At the r2SCAN level, K13 Na2 Te1 [P-3m1, #164] (remark: the magnetic order is undecided) shows a size of the spin polarisation at Fermi level of 0.00 %. According to r²SCAN+rVV10, Bi1 Rh1 Te1 [Pbca, #61] has a volume of 23.7 Å³ per atom. At the a learned potential, harmonic, on a structure that the potential relaxed and DFT didn't level, Ge1 Mn1 O5 Ti1 [P-1, #2] shows a lowest optical phonon at Γ (negative if imaginary) by a learned potential of -193 cm⁻¹, a highest phonon at Γ without the LO shift by a learned potential of 917 cm⁻¹, a lowest phonon among the waves that double the cell (negative if imaginary) by a learned potential of -189 cm⁻¹, a most imaginary phonon (negative, or 0 if there is none) by a learned potential of -193 cm⁻¹ and a top of the phonon spectrum by a learned potential of 949 cm⁻¹. At the r²SCAN+U level, Co1 K2 O7 V2 [P-42_1m, #113] shows a computed band gap of 2.74 eV. At the r²SCAN+rVV10 level, LiAlTe2 (lithium aluminum telluride) [I-42d, #122] shows a volume of 29.6 Å³ per atom. According to PBEsol, ordered Mg0.25Zn0.75 [Pm-3m, #221] has a bulk modulus of 69 GPa. At the HSE06 level, As4 Br2 Cl4 F7 O1 Rb3 [P1, #1] shows a volume of 28.9 Å³ per atom. According to r²SCAN with the coupling to phonons, Mo2 Tc1 [P-3m1, #164] has a Sommerfeld coefficient γ in r2SCAN of 19.54 mJ/(mol K²). According to PBEsol, corundum-type titanium(III) oxide [R-3c, #167] has a shear modulus of 89 GPa and a Young's modulus of 237 GPa. Experiment gives it a shear modulus of 93.92 GPa (α-Al2O3 type, 300 K, Hill average of single-crystal constants, ultrasonic pulse). At the r2SCAN level, TiNbO3N [P21] shows a net moment of 0.00 μB per atom. At the r²SCAN+rVV10 level, the (3 1 0) face of Ba4 Pd1 Sb2 [I-42d, #122] (remark: may be polar) shows a surface energy of 0.64 J/m². According to r2SCAN, the (100) surface of LiScAu6 [Fm-3m] has a surface energy of 1.01 J/m². According to r²SCAN+D4, the (0001) face of A7 phosphorus [R-3m, #166] has a work function of 4.52 eV. Measurements on P (orthorhombic black phosphorus, Cmce) find a work function of 4.11 eV (UPS). At the r2SCAN level, O1 Sb2 Ti6 [P-3m1, #164] shows a net moment of 0.00 μB per atom. According to PBEsol, Ge2 Pt3 [P-3m1, #164] has a net moment of 0.00 μB per atom. According to r2SCAN, K2 Nb3 O9 Sn1 [Pmm2, #25] has a bulk modulus of 148 GPa. At the an optimally tuned hybrid (PBE-based, with a spin-orbit correction) level, YCu3Sc2S6 [P31m] shows a computed excess of the least direct gap over the band gap, by the optimally tuned hybrid of 0.69 eV. At the r2SCAN level, Bi1 Na1 Te2 [Fd-3m, #227] shows a volume of 32.8 Å³ per atom. According to r²SCAN+DMFT at 600 K, Ir1 Mg2 O6 Rh1 [R3, #146] (double counting: following, bands: r2scan, kelvin: 600) has a resistivity's change with a tenth of the assumed scattering rate of 84 %. According to Boltzmann transport at a constant relaxation time (r²SCAN's bands fitted to HSE06's, with spin-orbit coupling), ordered HgSe0.5S0.5 [I-42d, #122] (temperature: 300, bands: hse06, doping: 20) has a Seebeck coefficient with 10²⁰ holes per cm³ at 300 K from the bands alone of 129 μV/K, a conductivity mass with 10²⁰ holes per cm³ at 300 K of 0.62 mₑ, a complexity factor with 10²⁰ holes per cm³ at 300 K of 2.3, a peak power factor with holes at 300 K for 10 fs of 8.1 μW/(cm K²), a peak power factor with holes at 300 K for 10 fs along the best axis of 8.2 μW/(cm K²) and a ratio of the best axis's peak power factor with holes at 300 K to the worst axis's at that doping of 1.0. According to PBEsol, Ti7WN8 [Fm-3m] has an energy of formation of -1.71 eV per atom. At the r2SCAN level, the (0 0 1) face of Al2 Bi1 K1 O12 Ti2 Y2 [P1, #1] shows a surface energy of 1.30 J/m². According to r²SCAN+rVV10, CuAu-type In0.5Ga0.5As has a density of 5.50 g/cm³, an energy above competing phases of 23 meV/atom and a cohesive energy of 3.33 eV/atom. At the r2SCAN level, Be1 O2 Zn1 [I-42d, #122] shows a shear modulus of 89 GPa and a Young's modulus of 229 GPa.